Simulation summary

In3 Li1 [I4/mmm] was studied in DFT (r2SCAN), where its heat of formation equals -0.19 eV per atom. Se5 Ta3 Te1 [P3m1] was studied in r²SCAN+rVV10, where its heat of formation equals -0.81 eV per atom. Within DFT (r2SCAN), Cs2Mo2O7 [P21/c] is found to have a heat of formation of -2.23 eV per atom. In experiments on Cs2Mo2O7 (alpha, monoclinic, P21/c), the formation enthalpy is -2302 kJ/mol (powder, 298.15 K, solution calorimetry). H2 Ta1 [Pnma] was studied in DFT (r2SCAN), where its heat of formation equals -0.07 eV per atom. chalcopyrite-type LiPN₂ was studied in r²SCAN+rVV10, where its heat of formation equals -1.01 eV per atom. Within DFT (r2SCAN), Bi1 O3 Rb1 Sr1 [P3̄m1] is found to have a heat of formation of -1.99 eV per atom. Within r²SCAN+rVV10, InGaS2 [P-1] is found to have a heat of formation of -0.66 eV per atom. Within DFT (r2SCAN), ordered Cs₀.₂Li₀.₈Br₀.₂Cl₀.₈ [Amm2] is found to have a heat of formation of -2.05 eV per atom. Ir8 Li1 Mo1 [P4/m] was studied in DFT (r2SCAN), where its heat of formation equals -0.12 eV per atom. Within r²SCAN+rVV10, Sb2 Zn1 [P4₃2₁2] is found to have a heat of formation of 0.02 eV per atom. PdBe2B [P-3m1] was studied in DFT (r2SCAN), where its heat of formation equals 0.01 eV per atom. Within DFT (r2SCAN), Br6 K2 Pd1 [Fm3̄m] is found to have a heat of formation of -1.11 eV per atom. Within r²SCAN+rVV10, TlI5 [P-1] is found to have a heat of formation of -0.20 eV per atom. Mo3 Re1 [R3̄m] was studied in DFT (r2SCAN), where its heat of formation equals 0.02 eV per atom. Be1 Nb2 Si3 Zr3 [P6₃/mcm] was studied in DFT (r2SCAN), where its heat of formation equals -0.73 eV per atom. Cs1 Hf1 Li1 Se3 [Cmcm] was studied in DFT (r2SCAN), where its heat of formation equals -1.57 eV per atom. V₂AlC MAX phase [P6₃/mmc] was studied in DFT (r2SCAN), where its heat of formation equals -0.59 eV per atom. Experimentally, it has a formation enthalpy of -188 kJ/mol (give or take 0.037, at 298 K, from a reaction's equilibrium temperature). BaMgF4 [Cmc21] was studied in DFT (r2SCAN), where its heat of formation equals -4.02 eV per atom. Within DFT (r2SCAN), Pb6Sn(CO3)7 [P1] (no spin) is found to have a heat of formation of -1.46 eV per atom. Within r²SCAN+rVV10, F2 N1 O3 Re2 [Pmmm] is found to have a heat of formation of -1.49 eV per atom. Within DFT (r2SCAN), As2 Ca2 Cd1 [Cmc2₁] is found to have a heat of formation of -1.12 eV per atom. Ba3TlH [Pm-3m] was studied in DFT (r2SCAN), where its heat of formation equals -0.36 eV per atom. Within r²SCAN+rVV10, B2 O6 W1 [Cm] is found to have a heat of formation of -2.40 eV per atom. Within r²SCAN+rVV10, RbInSe2 [P41212] is found to have a heat of formation of -1.05 eV per atom.